* BiTeI (P3m1, No. 156): optB86b-vdW heat of formation -0.35 eV atom⁻¹ [experimental value: formation enthalpy = -82.58 kJ/mol (298 K, EMF data of Aliev and Babanly 2008)]
* heazlewoodite (Ni$_{3}$S$_{2}$): PBE+D3 (remark: D3 may have made this false) heat of formation -0.43 eV atom⁻¹ [experimental value: formation enthalpy = -200 kJ/mol (298 K, thermochemical tables)]